{"compound": "Pb2ZrSnO6", "space_group": "P4/mmm, #123", "method": "r²SCAN", "theoretical band gap [eV]": 2.72}
{"compound": "ordered Sn0.1Si0.4Ge0.5", "space_group": "Cm, #8", "method": "GFN1-xTB (tight binding)", "remark": "doubtful", "mean electron mass [electron masses]": 0.34}
{"compound": "Sc2AlN3", "space_group": "I4/mmm, #139", "system": "(110) biaxial strain, ε = -2.4%", "method": "PET-OMat-S+D3(BJ) (machine-learned potential)", "lowest optical phonon at the zone centre (negative if imaginary) [cm⁻¹]": -119.5}
{"compound": "Mg2ZnO3", "space_group": "I4/mmm, #139", "system": "(001) biaxial strain, ε_∥ = +1.5%, ε_⊥ = 0", "method": "PBE", "energy relative to the unstrained cell [meV/atom]": 3.897, "mean in-plane stress, positive in tension [GPa]": 4.873}
{"compound": "KScZr2O6", "space_group": "Amm2", "method": "mBJ", "mean electron mass [electron masses]": 1.67}
{"compound": "NiAs-type titanium monosulfide", "measured": "formation enthalpy = -269.8 kJ/mol (thermochemical tables of Kubaschewski et al.)", "method": "PBEsol", "energy of formation [eV per atom]": -1.59}
{"compound": "lithium oxychloride", "space_group": "Pm-3m, #221", "system": "(111) biaxial strain, ε = +2.25%", "method": "PBE", "volume [Å³ per atom]": 12.4}
{"compound": "bismuth scandate", "space_group": "P4mm, #99", "method": "PBEsol", "remark": "doubtful: it includes the strain energy of another functional's geometry", "energy of formation [eV per atom]": -2.32}
{"compound": "Rb3HgCr2Ge2", "space_group": "Pmmn, #59", "method": "PBE", "lattice constant a [Å]": 7.318, "lattice constant b [Å]": 12.51, "lattice constant c [Å]": 6.540}
{"compound": "Na5PF2", "space_group": "P4/mmm, #123", "system": "at 6 GPa", "method": "r2SCAN+D3(BJ)", "volume [Å³ per atom]": 16.1}
{"compound": "Mn2AsPSe6", "system": "atomically thin sheet", "method": "PBEsol", "net moment [μB per atom]": 0.80}
{"compound": "2H-barium manganite", "space_group": "P6_3/mmc, #194", "system": "magnetic ordering: ferromagnetic", "method": "r²SCAN", "net moment [μB per atom]": 0.60}
{"compound": "HfSi2O6", "space_group": "C2", "method": "PBE", "mean electron mass [electron masses]": 0.56}
{"compound": "HfZrTi2O8", "space_group": "P2, #3", "method": "MACE-MPA-0 (machine-learned potential)", "volume [Å³ per atom]": 13.2}
{"compound": "antimony", "space_group": "P6_3/mmc, #194", "method": "r²SCAN", "density of states within about 0.2 eV of the Fermi level [states/eV per atom]": 0.654, "mean Fermi velocity [10⁵ m/s]": 11.38}
{"compound": "Pb2SnTiO6", "space_group": "P4/mmm, #123", "method": "PW91", "theoretical band gap [eV]": 2.26}
{"compound": "GdYPt2Sn2", "space_group": "R3m, #160", "method": "LAK", "largest spin moment on one atom [μB]": 6.912}
{"compound": "TaNbMo2Al12", "space_group": "Pmmm, #47", "method": "PBEsol", "energy of formation [eV per atom]": -0.32}
{"compound": "cubic perovskite LAO", "system": "+1% axial strain in the [110] direction", "method": "PBE", "remark": "doubtful", "hole mass (harmonic mean over directions) [m_e]": 0.922}
{"compound": "sodium niobate", "space_group": "Pna2_1, #33", "system": "(001) biaxial strain, ε_∥ = +3%, ε_⊥ = 0", "measured": "unstrained NaNbO3 (perovskite, Pbcm): band gap = 3.3 eV", "method": "PBE0@PBE", "theoretical band gap [eV]": 5.19}
{"compound": "Ti4NbN5", "space_group": "C2/m", "system": "+1% uniaxial strain along [100]", "method": "r²SCAN", "density of states within about 0.2 eV of the Fermi level [states/eV per atom]": 0.422}
{"compound": "RuPdNi2Ge4", "space_group": "Pm", "method": "PBEsol", "volume [Å³ per atom]": 14.2}
{"compound": "K3InCl6", "space_group": "Fm-3m", "system": "at 1.5 GPa", "method": "HSE06@PBE", "theoretical smallest direct gap [eV]": 5.341}
{"compound": "BiSbTe3", "system": "atomically thin sheet, in-plane ε_xx = ε_yy = +1%", "method": "PET-MAD-S 1.6 (machine-learned potential)", "remark": "without LO-TO splitting", "top optical phonon [cm⁻¹]": 172}
{"compound": "spinel cobalt orthotitanate", "space_group": "Fd-3m, #227", "measured": "Co2TiO4 (alloy, Fd-3m): ordered moment = 2.11 μB (for Co, 1.6 K, neutron powder diffraction)", "method": "PBEsol", "remark": "doubtful", "density of states within about 0.4 eV of the Fermi level [states/eV per atom]": 0.671, "largest spin moment on one atom [μB]": 2.455}
{"compound": "rutile VO2", "space_group": "P42/mnm", "measured": "volume = 9.77 Å³/atom (diffraction)", "method": "PBEsol", "volume [Å³ per atom]": 9.6}
{"compound": "Sc4Ti3O12", "space_group": "R-3", "method": "HSE06", "theoretical band gap [eV]": 4.19}
{"compound": "Ir2PtNiSi4", "space_group": "Pm, #6", "system": "(100) biaxial strain, ε_∥ = -2.4%, ε_⊥ = 0", "method": "PET-OMAD-S (machine-learned potential)", "energy relative to the unstrained cell [meV/atom]": 23.84, "mean in-plane stress, positive in tension [GPa]": -12.18}
{"compound": "ordered Mg0.5Zn0.5O", "space_group": "P3m1, #156", "system": "ordering with P3m1 symmetry, 50% of pairs unlike", "method": "PBE", "energy relative to the P3m1 order with 33% unlike pairs [meV/atom]": -2.708}
{"compound": "CsLaZr2O6", "space_group": "Amm2, #38", "system": "-1% axial strain in the [010] direction", "method": "SevenNet-l3i5 (machine-learned potential)", "volume [Å³ per atom]": 15.1}
{"compound": "CaPbSn2O6", "space_group": "P4/mmm, #123", "system": "at 5 GPa", "method": "PET-OMat-S (machine-learned potential)", "volume [Å³ per atom]": 13.3}
{"compound": "Zr4CAs4", "space_group": "I4/mmm", "method": "PBEsol", "lattice constant a [Å]": 4.639, "lattice constant c [Å]": 21.56, "density [g/cm³]": 4.843, "mean distance to the nearest neighbour [Å]": 2.505, "shortest distance from Zr to its first shell of neighbours [Å]": 2.320, "longest distance from Zr to its first shell of neighbours [Å]": 2.612}